DFT results

Ba2TiPbO6 (space group Amm2, orthorhombic), +0.75% isotropic strain within the (001) plane by r²SCAN -> calculated energy band gap 0.8 eV
rutile HfO2 (space group P42/mnm), started as Imma by PW91 -> calculated energy band gap 4.0 eV; vs experiment: HfO2 (phase not stated): band gap = 5.9 eV
rock-salt silver chloride (space group Fm-3m, cubic) by GW (G0W0 from LDA) -> calculated energy band gap 2.4 eV; vs experiment: band gap = 3.0 eV
CdHgI4 (space group P-4m2), -2.25% biaxial strain in the (001) plane by PBE+D3(BJ) -> calculated energy band gap 1.5 eV
chalcopyrite ZnSiAs2 (space group I-42d), -2% biaxial strain in the (100) plane by HSE06@PBE -> calculated energy band gap 1.6 eV; vs experiment: unstrained ZnSiAs2 (chalcopyrite, I-42d): band gap = 1.7 eV (298 K)
MgAl2SiO6 (space group P-6m2, hexagonal), under an applied pressure of 3 GPa by GGA-PBEsol -> calculated energy band gap 1.5 eV
BaZnOSe (space group Pm, monoclinic), +1.5% isotropic strain within the (001) plane by PW91 -> calculated energy band gap 1.2 eV
BiOCl (bismuth chloride oxide) (space group Pnma, orthorhombic) by HSE06@PBE -> calculated energy band gap 4.0 eV; vs experiment: BiOCl (tetragonal, P4/nmm): band gap = 3.44 eV (powder, UV-vis diffuse reflectance)